Simulation summary

Crystal; Symmetry; Case; Theory; Remark; Result; experimental value
MoB3; R-3m, No. 166; -; LAK; -; density of states within about 0.4 eV of the Fermi level 0.107 states/eV per atom; -
Ti3Zr2C2N3; C2/m, No. 12; (1 0 0)-oriented surface, 17.9 Å thin film; r2SCAN; -; work function 3.91 eV; -
NaLi2LaBi2; C2/m, No. 12; neutral bismuth-site vacancy, 24-atom supercell, elemental reference states; r²SCAN+rVV10; doubtful: it includes the strain energy of another functional's geometry; formation energy 3.69 eV; -
zinc-blende InP; F-43m; Co substituting for In, 1 in 16; DD-PBE0; doubtful; "calculated widest gap near the Fermi level 0.647 eV; net spin moment of the cell 2 μB"; undoped InP (cubic (-43m), F-43m): band gap = 1.35 eV
V4SbSe8; F-43m, No. 216; (0 0 1)-oriented surface, 5.1 Å thin film; optPBE-vdW; doubtful: it includes the strain energy of another functional's geometry; surface energy 0.32 J/m²; -
PtPd4Cu3; Pmma, No. 51; neutral platinum-site vacancy, 32-atom supercell, elemental reference states; PET-MAD-S 1.6 (machine-learned potential); -; formation energy 1.36 eV; -
GeS; P63mc, No. 186; isolated sheet, 1L nanosheet; HISS; -; calculated band gap 3.56 eV; GeS (Pnma): band gap = 1.6 eV (nanostructure, 60 layers, absorption edge)
Ge3Te4; R-3m, No. 166; isolated sheet, 2 monolayers; r²SCAN+rVV10; -; work function 4.89 eV; -
Ti5NbAl6; Immm, No. 71; zinc at the aluminum position (next to 4 Al, 2 Nb and 6 Ti), 1/18 substitution; r2SCAN; -; density of states within about 0.4 eV of the Fermi level 0.736 states/eV per atom; -
In6AlP3As4; Cm, No. 8; -; LDA; -; density of states within about 0.4 eV of the Fermi level 0.463 states/eV per atom; -
Li4Cd4TiAg; P4/m, No. 83; -; PBEsol; -; calculated band gap 0.00 eV; -
Ba2ZnO3; C2/c, No. 15; ruthenium at the zinc position, 1/4 substitution; PBEsol+DMFT; -; "largest lasting moment of a d shell in the paramagnet 1.784 μB; largest instantaneous moment of a d shell 2.019 μB"; -
Cu3Nb2O8; P-1, No. 2; molybdenum at the niobium position, 1/4 substitution; r²SCAN+D3(BJ); "not the ground state; doubtful: it includes the strain energy of another functional's geometry"; substitution energy 2.39 eV; -
HgZnS2; Pna21; (010) surface, 11.9 Å film; PBEsol; -; surface energy 0.33 J/m²; -
SnGeSi; I-4m2, No. 119; phosphorus at the germanium position, 1/10 substitution; r²SCAN+rVV10; -; "calculated widest gap near the Fermi level 0.255 eV; calculated gap between filled and empty levels 0.000 eV"; -
SrCuMnSe3; P21/m, No. 11; neutral strontium-site vacancy, simulation box of 24 atoms; r²SCAN+rVV10; -; "density of states within about 0.4 eV of the Fermi level 0.447 states/eV per atom; spin polarisation near the Fermi level 70.25 %; net spin moment of the cell 14.26 μB; largest spin moment on one atom 4.092 μB"; -